DFT results

Crystal & Symmetry & Case & Theory & Remark & Theoretical E$_{g}$ [eV] & lab value \\
\hline
CuAl$_{2}$Se$_{3}$Br & No. 8 & constrained to the CuAl$_{2}$Se$_{3}$I lattice & HSE06 & - & 2.33 & - \\
ordered In$_{0.75}$Ga$_{0.25}$P$_{0.75}$As$_{0.25}$ & No. 6 & under 6 GPa pressure & SCAN & - & 1.13 & - \\
Al$_{2}$NP & No. 31 & biaxially strained by +3% in the (001) plane & HSE06 & - & 1.01 & - \\
LaCr$_{2}$Si$_{2}$C & No. 123 & +0.5% axial strain in the [001] direction & rMS-RPBEl & - & 0.00 & - \\
LiYSSe & No. 160 & - & evGW0@PBEsol & - & 3.07 & - \\
VGaFe$_{2}$ & No. 123 & - & HSE06 & - & 0.00 & - \\
CsRbHOBr & Cm & - & SCAN0 & doubtful: the cells may differ in a second way, such as a distortion that only some of them made, so their differences needn't come from the stated change & 5.65 & - \\
Li3Cl2At & Imm2 & -1.2% biaxial strain in the (001) plane & HISS & - & 4.45 & - \\
LiGaS$_{2}$ & No. 115 & constrained to the LiInS$_{2}$ lattice & TM & - & 1.81 & unstrained LiGaS2 (orthorhombic Pna21): band gap = 4.15 eV (single crystal, optical absorption) \\
ZnSiAsP & No. 24 & - & r²SCAN+rVV10 & - & 1.38 & - \\
Zr3S2Se4 & P-3m1 & - & HSE06+D3(BJ) & - & 0.70 & - \\
ordered Cd$_{0.25}$Hg$_{0.25}$Zn$_{0.5}$Se & No. 156 & under 4 GPa pressure & HSE06 & - & 1.21 & - \\
α-BeO & - & under 4 GPa pressure & r²SCAN & - & 8.72 & BeO (P63mc) at ambient pressure: band gap = 10.6 eV \\
alpha-SnS & No. 62 & biaxially strained by -1.2% in the (010) plane & HSE06 & - & 1.34 & unstrained SnS (herzenbergite, Pnma): band gap = 1.1 eV (indirect) \\
NbSi$_{4}$GeC$_{4}$ & No. 8 & - & r²SCAN+SOC & - & 0.00 & - \\
1T-PdSe$_{2}$ & No. 164 & under 20 GPa pressure & HSE06 & - & 0.00 & PdSe2 (distorted pyrite-type orthorhombic, Pbca) at ambient pressure: band gap = 0.4 eV \\
Ru$_{2}$Pt & No. 194 & - & HSE06 & - & 0.00 & - \\
γ-TiAl & No. 123 & [001] axis strained by -3%, remaining dimensions unchanged & HSE06 & - & 0.00 & unstrained TiAl (phase not stated): band gap = 0 eV (metallic, no gap) \\
ordered Sr$_{0.5}$Ca$_{0.5}$Au & No. 38 & - & HSE06 & - & 0.00 & - \\
ZnNiH$_{3}$ & No. 221 & - & LDA & - & 0.00 & - \\
CaLa$_{2}$VO$_{6}$ & No. 148 & - & r²SCAN & - & 0.73 & - \\
Na$_{2}$AgAs & No. 63 & - & HSE06 & - & 1.19 & - \\
ZnGeO$_{3}$ ilmenite & - & biaxially strained by +1.5% in the (11-20) plane & RS-DDH & - & 4.94 & - \\
ordered Cd$_{0.8}$Hg$_{0.2}$Se$_{0.2}$Te$_{0.8}$ & No. 82 & - & mBJ & - & 1.34 & - \\